- MoSSe, phosphorus on the sulfur site (P_S) in a sheet, 12.5% P: HSE06@PBE calculated width of the largest electronic gap close to EF 1.476 eV, calculated energy separation between the highest filled and lowest empty states 0.363 eV, net spin magnetic moment per cell 0.997 μB, maximum local spin moment 0.136 μB
- IrMn [P4/mmm]: BLYP density of electronic states g(E) within roughly 0.2 eV on either side of the Fermi level 0.955 states/eV per atom, mean carrier speed at the Fermi energy 5.086 10⁵ m/s, spin polarisation in the vicinity of the Fermi level 12.58 %, maximum local spin moment 1.119 μB
- Li4H3ZnN3 [Imm2], Ga substituting for Zn, 1 in 4: PET-MAD-S 1.6 (machine-learned potential) substitutional energy -0.28 eV
- tin diselenide (SnSe2) [No. 227], (001) face, 8.3 Å film: r²SCAN calculated band gap Eg 0.58 eV [observed: bulk SnSe2 (P-3m1): band gap = 1.23 eV (piezoreflectance and absorption)]
- Ni3Al2 [No. 123], palladium on the nickel site (Pd_Ni) (next to 4 Al and 10 Ni), 1 in 24: GGA-PBEsol a 2.876 angstrom, unit-cell parameter c 13.97 angstrom, doped-site bond distance d_avg, averaged over the 14 nearest neighbours 2.651 angstrom, ΔV_atom/V_atom 1.036 %
- pyrite-type tin dioxide [No. 205], (001) face, 5.1 Å film: RPBE CBM depth below vacuum 5.95 eV [observed: SnO2 (P42/mnm): electron affinity = 4.9 eV]
- PtCoOSe [No. 160], (11-20) face, 6.3 Å film: revPBE (remark: doubtful: the gap is so narrow that the bands may be crossed or inverted) calculated band gap Eg 0.04 eV
- CdSnSeTe [No. 160], (11-20) face, 6.4 Å film: PET-MAD-S 1.6 (machine-learned potential) surface energy γ 0.17 J/m^2
- YSeH [P-6m2], (11-20) surface, 5.7 Å film: GGA-PBEsol surface energy γ 1.30 J/m^2
- ordered PbS0.5Se0.25Te0.25 [No. 160], (11-20) face, 11.0 Å film: GGA-PBE CBM depth below vacuum 3.84 eV
- WC-type niobium nitride, titanium on the niobium site (Ti_Nb), 1 in 18: GGA-PBEsol density of electronic states g(E) within roughly 0.4 eV on either side of the Fermi level 0.187 states/eV per atom
- CoNiAs2 [No. 164], (11-20) face, 9.0 Å film: GGA-PBE surface energy γ 1.00 J/m^2
- InAl5N6 [R3], neutral Al vacancy (site 1 of 3), 24-atom cell: GGA-PBEsol net spin magnetic moment per cell 3 μB, maximum local spin moment 0.256 μB
- B20 PtAl, (001) face, 7.3 Å film: r²SCAN (remark: doubtful: it includes the strain energy of another functional's geometry) surface energy γ 1.51 J/m^2
- YSc2InN4 [No. 119], (100) face, 6.9 Å film: DFT-LDA ionization energy 3.80 eV
- TaGeSi [No. 153], (0001) face, 8.9 Å film: GGA-PBE WF 4.49 eV